First-principles data

Within r2SCAN, SrZn2F6 [P-31m] is found to have an E<sub>f</sub> of -3.13 eV atom⁻¹.

Within HSEsol, trigonal MgCdSTe [P3m1] (+1% [0001] uniaxial strain, lateral dimensions fixed) is found to have a theoretical band-gap energy of 1.43 eV.

Within optB88-vdW, orthorhombic ScZrIr<sub>2</sub> [Cmmm] is found to have an E<sub>f</sub> of -1.01 eV atom⁻¹.

tetragonal ordered Al<sub>0.5</sub>In<sub>0.5</sub>N [P-4m2] (+1% [100] uniaxial strain) was studied in r²SCAN+D3(BJ), where its static k value equals 10.1.

Within MACE-MPA-0 (machine-learned potential), tetragonal HfZrMoRh [P4mm] is found to have a lowest optical-branch frequency at the BZ center (negative for an imaginary mode) of 85.80 cm-1.

rhombohedral Ga<sub>7</sub>P<sub>5</sub>As<sub>2</sub> [R3m] was studied in PBEsol (remark: doubtful), where its static k value equals 13.4.

hexagonal Ca<sub>2</sub>Al<sub>3</sub>Ge [P-6m2] was studied in PBEsol, where its DOS within ~0.2 eV of E<sub>F</sub> equals 0.545 states/eV per atom, its direction-averaged Drude plasma frequency equals 4.096 eV, its unscreened plasma energy in the basal plane equals 4.625 eV, its Drude plasma energy ħω_p along the c axis equals 2.747 eV, its orientationally averaged ρλ figure of merit equals 16.08 10⁻¹⁶ Ω m² and its product of resistivity and electron mean free path in the ab plane equals 13.09 10⁻¹⁶ Ω m².

orthorhombic S [Cmcm] (under 8 GPa) was studied in LDA, where its volume per atom equals 17.5 Å3/atom. When S (Fddd) at ambient pressure is measured, the volume is 25.52 Å³/atom (diffraction).

Within PBEsol, tetragonal PtAu [P4/mmm] (periodic 3/3 multilayer) is found to have a DOS within ~0.4 eV of E<sub>F</sub> of 0.877 states/eV per atom, a direction-averaged Drude plasma frequency of 5.771 eV, an unscreened plasma energy in the basal plane of 6.182 eV, a Drude plasma energy ħω_p along the c axis of 4.847 eV, an orientationally averaged ρλ figure of merit of 7.762 10⁻¹⁶ Ω m² and a product of resistivity and electron mean free path in the ab plane of 6.736 10⁻¹⁶ Ω m².

Within HSE03, orthorhombic MgCd<sub>2</sub>HgTe<sub>4</sub> [Amm2] is found to have a theoretical minimum direct energy gap of 1.030 eV.

Within SCAN, cubic MgY<sub>3</sub>N [Pm-3m] (under biaxial strain of +3% in the (001) plane) is found to have a strain energy of 13.36 meV atom⁻¹ and an average in-plane normal stress (+ tensile, − compressive) of 3.114 GPa.

Within vdW-DF-cx, monoclinic BaSr<sub>2</sub>NiS<sub>4</sub> [C2/c] (remark: not the ground state; doubtful: it includes the strain energy of another functional's geometry) is found to have an E<sub>f</sub> of -1.83 eV atom⁻¹.

BaMnAs [P4/nmm] was studied in r²SCAN+D3(BJ) (remark: doubtful: it relaxed to a cell whose proportions differ from the given one's by over 8%), where its volume per atom equals 29.8 Å3/atom.

Within HSE06, CdI2-type PdTe<sub>2</sub> (+2% [11-20] uniaxial strain) is found to have a lowest optical-branch frequency at the BZ center (negative for an imaginary mode) of 53.51 cm-1.

tetragonal RuRh<sub>4</sub>Ti<sub>5</sub> [P4/mmm] was studied in PBEsol, where its volume per atom equals 14.4 Å3/atom.

Cd2SiO4 [I4/mmm] was studied in WC, where its lowest optical-branch frequency at the BZ center (negative for an imaginary mode) equals 101.2 cm-1.

Within GLLB-SC, GaAl3P2As2 [Amm2] (at 4 GPa) is found to have a theoretical band-gap energy of 2.09 eV.

NiAs-type SnCu [P6<sub>3</sub>/mmc] (under biaxial strain of -2.4% in the (10-10) plane) was studied in HSE03, where its volume per atom equals 18.6 Å3/atom. In the lab, unstrained SnCu (P63/mmc) shows a volume of 19.33 Å³/atom (diffraction).

cubic NiZrF<sub>6</sub> [Fm-3m] was studied in AM05, where its maximum atom-resolved spin moment equals 1.702 μ_B.

orthorhombic CaZr<sub>2</sub>TeO<sub>8</sub> [Cmmm] (under biaxial strain of +3% in the (001) plane, other dimensions fixed) was studied in PBEsol, where its strain energy equals 25.40 meV atom⁻¹ and its average in-plane normal stress (+ tensile, − compressive) equals 9.894 GPa.

Within PBEsol, orthorhombic PdNi<sub>2</sub>AgSn<sub>2</sub> [Cmmm] (under biaxial strain of +1.6% in the (100) plane) is found to have a lowest optical-branch frequency at the BZ center (negative for an imaginary mode) of 26.75 cm-1.

Within LDA, ICl [P21/c] (remark: without LO-TO splitting) is found to have a top zone-centre optical mode of 298 cm-1.

rhombohedral NaYBi<sub>2</sub>O<sub>6</sub> [R3] was studied in r2SCAN (remark: doubtful), where its ⟨ε<sub>∞</sub>⟩ equals 5.974 and its directionally averaged long-wavelength refractive index equals 2.444.

hexagonal MgTi<sub>4</sub>AlC<sub>2</sub> [P-6m2] was studied in MACE-MPA-0 (machine-learned potential), where its elastic stiffness constant C<sub>44</sub> equals 53.34 GPa and its VRH Poisson's ratio equals 0.281.